First-principles data

* orthorhombic La2S3 (Pnma, #62): optB86b-vdW longitudinal wave velocity v_l 4.96 km s⁻¹, S-wave velocity V_S 2.69 km s⁻¹, Debye temperature T_D 306 K; vs measured: Debye temperature = 317 K (α)
* cubic KTaO3: LAK longitudinal wave velocity v_l 7.50 km s⁻¹, S-wave velocity V_S 4.41 km s⁻¹, Debye temperature T_D 617 K; vs measured: Debye temperature = 594 K (cubic perovskite, from elastic constants)
* cubic Ce3Pd3Bi4 (I-43d, #220): SCAN longitudinal wave velocity v_l 3.59 km s⁻¹, S-wave velocity V_S 1.90 km s⁻¹, Debye temperature T_D 217 K
* TlGaTe2 (I4/mcm): OFR2 longitudinal wave velocity v_l 2.63 km s⁻¹, S-wave velocity V_S 1.47 km s⁻¹, Debye temperature T_D 155 K; vs measured: Debye temperature = 155 K (TlSe type)
* hexagonal EuIn2As2 (P6_3/mmc, #194): RPBE longitudinal wave velocity v_l 3.48 km s⁻¹, S-wave velocity V_S 2.05 km s⁻¹, Debye temperature T_D 218 K
* YCo3B2 (P6/mmm): rVV10 longitudinal wave velocity v_l 7.14 km s⁻¹, S-wave velocity V_S 4.12 km s⁻¹, Debye temperature T_D 610 K; vs measured: Debye temperature = 573 K (calorimetric, specific heat)
* DyCuGe (P63mc): optB88-vdW longitudinal wave velocity v_l 4.35 km s⁻¹, S-wave velocity V_S 2.52 km s⁻¹, Debye temperature T_D 309 K
* A15 Nb3Ir: LAK longitudinal wave velocity v_l 5.72 km s⁻¹, S-wave velocity V_S 3.15 km s⁻¹, Debye temperature T_D 398 K; vs measured: Debye temperature = 377 K (calorimetric, specific heat)
* B6P (R-3m): r²SCAN+rVV10 longitudinal wave velocity v_l 13.5 km s⁻¹, S-wave velocity V_S 8.82 km s⁻¹, Debye temperature T_D 1399 K; vs measured: Debye temperature = 1160 K (boron carbide type, from elastic constants, sound velocities)
* beta-pyrochlore KOs2O6: revPBE+D3 longitudinal wave velocity v_l 6.05 km s⁻¹, S-wave velocity V_S 3.55 km s⁻¹, Debye temperature T_D 478 K; vs measured: Debye temperature = 280 K (β-pyrochlore)
* monoclinic Eu2O2(SO4) (C2/c, #15): RPBE longitudinal wave velocity v_l 4.56 km s⁻¹, S-wave velocity V_S 2.26 km s⁻¹, Debye temperature T_D 317 K; vs measured: Debye temperature = 360 K (powder, calorimetric, common value for Y, La, Eu compounds, ±50 K)
* EuIr2Si2 (I4/mmm): revPBE+D3 longitudinal wave velocity v_l 5.14 km s⁻¹, S-wave velocity V_S 3.07 km s⁻¹, Debye temperature T_D 397 K; vs measured: Debye temperature = 270 K (single crystal, calorimetric, low-temperature specific heat)
* chalcopyrite ZnGeAs2 (I-42d, #122): vdW-DF-cx longitudinal wave velocity v_l 4.72 km s⁻¹, S-wave velocity V_S 2.71 km s⁻¹, Debye temperature T_D 315 K; vs measured: transverse speed of sound = 2.73 km/s, Debye temperature = 263 K (from elastic constants)
* Pt: LDA longitudinal wave velocity v_l 4.25 km s⁻¹, S-wave velocity V_S 1.74 km s⁻¹, Debye temperature T_D 239 K; vs measured: longitudinal speed of sound = 3.96 km/s (298 K), transverse speed of sound = 1.713 km/s (298 K, quasi-isotropic), Debye temperature = 230 K (moderate-temperature value)
* rutile MnF2: r2SCAN longitudinal wave velocity v_l 5.88 km s⁻¹, S-wave velocity V_S 2.72 km s⁻¹, Debye temperature T_D 376 K; vs measured: longitudinal speed of sound = 5.742 km/s (rutile, 293 K, Hill average of single-crystal constants, pulse ultrasonic), transverse speed of sound = 2.802 km/s (rutile, 298 K, isotropic Hill average from single-crystal elastic constants, ultrasonic pulse), Debye temperature = 397.5 K (rutile, 298 K, from elastic constants, from Hill average sound velocities at room temperature, ultrasonic pulse)
* cubic HfRh3 (Pm-3m, #221): AM05 longitudinal wave velocity v_l 5.54 km s⁻¹, S-wave velocity V_S 3.07 km s⁻¹, Debye temperature T_D 412 K; vs measured: Debye temperature = 400 K (calorimetric, annealed 3 h at 1700 C)
* tetragonal YNi2B2C (I4/mmm, #139): r²SCAN+D3 longitudinal wave velocity v_l 7.05 km s⁻¹, S-wave velocity V_S 3.66 km s⁻¹, Debye temperature T_D 550 K; vs measured: Debye temperature = 489 K (calorimetric, specific heat)
* Tl-2212 (Tl2Ba2CaCu2O8): LDA longitudinal wave velocity v_l 4.80 km s⁻¹, S-wave velocity V_S 2.61 km s⁻¹, Debye temperature T_D 359 K; vs measured: Debye temperature = 255 K (calorimetric, low-temperature limit)
* phenakite-type Li2MoO4: RPBE longitudinal wave velocity v_l 4.73 km s⁻¹, S-wave velocity V_S 2.56 km s⁻¹, Debye temperature T_D 345 K
* cubic Cr3Ir (Pm-3n, #223): PBEsol longitudinal wave velocity v_l 6.22 km s⁻¹, S-wave velocity V_S 3.15 km s⁻¹, Debye temperature T_D 456 K; vs measured: Debye temperature = 449 K (calorimetric, specific heat)
* rock-salt LaN (Fm-3m, #225): RPBE longitudinal wave velocity v_l 5.52 km s⁻¹, S-wave velocity V_S 3.12 km s⁻¹, Debye temperature T_D 386 K; vs measured: Debye temperature = 300 K (calorimetric)
* 1T-HfTe2 (P-3m1, #164): r²SCAN+D3 longitudinal wave velocity v_l 2.65 km s⁻¹, S-wave velocity V_S 1.63 km s⁻¹, Debye temperature T_D 164 K
* cubic CeB6 (Pm-3m, #221): BLYP longitudinal wave velocity v_l 8.18 km s⁻¹, S-wave velocity V_S 5.00 km s⁻¹, Debye temperature T_D 734 K; vs measured: Debye temperature = 520 K (diffraction, x-ray)
* Al: r²SCAN+rVV10 longitudinal wave velocity v_l 7.37 km s⁻¹, S-wave velocity V_S 3.96 km s⁻¹, Debye temperature T_D 523 K; vs measured: longitudinal speed of sound = 6.32 km/s (at 5 MHz), transverse speed of sound = 3.13 km/s (fcc, resonant ultrasound spectroscopy), Debye temperature = 428 K (fcc)